DFT results

formula & space group & system & method & remark & result & experiment \\
\hline
CuHg2AlSe4 & I-42m & - & r2SCAN+rVV10+SOC & doubtful: the gap is so narrow that the bands may be crossed or inverted & calculated bandgap energy 0.11 eV & - \\
AuGa & P63/mmc & - & MACE-MPA-0 (machine-learned potential) & - & mean atomic volume 19.7 Å³/atom & AuGa (Pnma): volume = 17.14 Å³/atom (diffraction) \\
BaMgIn3 & #119 & (001)-plane biaxial strain: +0.5% & LDA (VWN) & - & N(E) within ~0.2 eV of E_F 0.351 states/eV per atom & - \\
ScTiAg8 & #83 & - & WC & - & formation energy per atom -0.12 eV per atom & - \\
ordered Sn0.125Si0.875 & #8 & (001)-plane biaxial strain: +1.6% & HSE06 & - & cell parameter a 13.28 angstrom; b lattice parameter 4.001 angstrom; unit-cell edge length c 6.782 angstrom; crystallographic density D_x 2.955 g/cc; mean NN distance 2.391 angstrom; min. Sn–1NN distance 2.536 angstrom & - \\
Ag2CdSiSeTe3 & #8 & - & LDA & - & formation energy per atom -0.13 eV per atom & - \\
Zn3InGaS6 & #160 & - & LDA & - & mean atomic volume 19.9 Å³/atom & - \\
Cd2Zn3S2Se3 & #44 & (001)-plane biaxial strain: +1% & r2SCAN+D4 & - & elastic strain energy 0.941 meV per atom; half-trace of the in-plane stress tensor (compression negative) 0.639 GPa & - \\
NaAgF6 & R-3 & - & LDA & - & Voigt–Reuss–Hill shear modulus 11.34 GPa; E_Hill 30.94 GPa; C11 55.68 GPa; C12 29.99 GPa; C13 29.89 GPa & - \\
La3BiAs2 & #71 & - & HSE06 & without LO-TO splitting & highest phonon wavenumber at q = 0 (without LO–TO splitting) 157 cm⁻¹ & - \\
Cu5In & #12 & +3% biaxial (001) strain at constant perpendicular cell length & PBEsol & without LO-TO splitting & highest phonon wavenumber at q = 0 (without LO–TO splitting) 216 cm⁻¹ & - \\
Cs2Li2OIBr & #107 & - & PBEsol & - & formation energy per atom -1.45 eV per atom & - \\
Y2O2BrI & P4mm & +2.25% shear strain between [110] and [001] & HSE06+D3 & without LO-TO splitting & highest phonon wavenumber at q = 0 (without LO–TO splitting) 537 cm⁻¹ & - \\
Sr3Ca3SiS8 & #166 & - & PBEsol & - & Debye temperature from elastic constants 383.1 K & - \\
KNa4I5 & R-3m & - & r²SCAN & - & electron band mass 0.30 mₑ & - \\
PbBrI & #166 & under 3 GPa & HSE06+D3 & - & calculated bandgap energy 2.59 eV & - \\
Pb3Zn3Te5Se & #8 & - & r2SCAN+rVV10 & - & calculated bandgap energy 0.76 eV & - \\
Zn6In2N & Fm-3m & - & HSE06 & doubtful: the k-mesh, or the interpolation on it, may be too coarse & N(E) within ~0.2 eV of E_F 0.216 states/eV per atom & - \\
Nb5Cu & #65 & - & PET-OMat-S (machine-learned potential) & - & Voigt–Reuss–Hill shear modulus 41.15 GPa; E_Hill 113.9 GPa; ν (Hill average) 0.384; longitudinal wave velocity of the polycrystalline aggregate 5.099 km s⁻¹; speed of sound (shear waves, polycrystal) 2.212 km s⁻¹; Debye temperature from elastic constants 287.2 K & - \\
IrPt2Al2 & #164 & - & vdW-DF3-opt1 & - & N(E) within ~0.2 eV of E_F 0.246 states/eV per atom & - \\
titanium trisulfide & #63 & (010)-plane biaxial strain: +1.5% & PBEsol+DMFT & - & maximum long-time d-shell magnetic moment in the paramagnetic phase 0.027 μB; largest instantaneous d-electron local moment 1.481 μB & - \\
Rb5CuO2Te & #123 & - & PBEsol & without LO-TO splitting & highest phonon wavenumber at q = 0 (without LO–TO splitting) 617 cm⁻¹ & - \\
SrPt2Cd3 & #191 & - & WC & doubtful: it includes the strain energy of another functional's geometry & formation energy per atom -0.46 eV per atom & - \\
MgIrZn2 & #119 & - & r²SCAN & - & N(E) within ~0.2 eV of E_F 0.336 states/eV per atom; Fermi-surface average of v_F 6.819 10⁵ m/s; unscreened plasma energy averaged over polarisation directions 5.470 eV; ω_p (basal plane) 5.397 eV; intraband plasma frequency ω_p (E ∥ c) 5.613 eV; product of resistivity and electron mean free path, averaged over directions 11.87 10⁻¹⁶ Ω m² & - \\
MgAsTe & #31 & - & r²SCAN & - & N(E) within ~0.2 eV of E_F 0.422 states/eV per atom; unscreened plasma energy averaged over polarisation directions 3.458 eV; product of resistivity and electron mean free path, averaged over directions 23.58 10⁻¹⁶ Ω m² & - \\
IrGe & #198 & - & TM & doubtful: the cell isn't fully relaxed & formation energy per atom -0.27 eV per atom & IrGe (Pnma): formation enthalpy = -66.21 kJ/mol (direct synthesis calorimetry) \\
ordered Ga0.2Al0.8N & #82 & - & PBEsol & - & calculated bandgap energy 3.25 eV & - \\
Cs2CaCl2I2 & I4/mmm & +3% uniaxial strain along [100], other dimensions held & B3PW91 & - & calculated smallest valence-to-conduction band gap at the same k-point 5.723 eV & - \\
CaMg2S3 & #71 & - & N12-SX & - & calculated smallest valence-to-conduction band gap at the same k-point 4.307 eV & - \\
LaSbS2F2 & #31 & - & DD-r2SCANH & - & calculated bandgap energy 3.03 eV & - \\
cadmium orthogermanate & #12 & in the unit cell of Cd2SnO4 & r2SCANh & - & calculated bandgap energy 1.24 eV & unstrained Cd2GeO4 (Pnma): optical gap = 3.15 eV (taken as an indirect transition, at an unstated temperature, from photoelectrolysis spectra) \\
Na2CaZnF6 & Fm-3m & - & PBEsol & - & lowest optical-branch frequency at the BZ center (negative for an imaginary mode) -132.4 cm⁻¹; average ε_∞ 2.103; zero-frequency electronic refractive index (directional average) 1.450; optical anisotropy Δn (n_e − n_o) 0.000 & - \\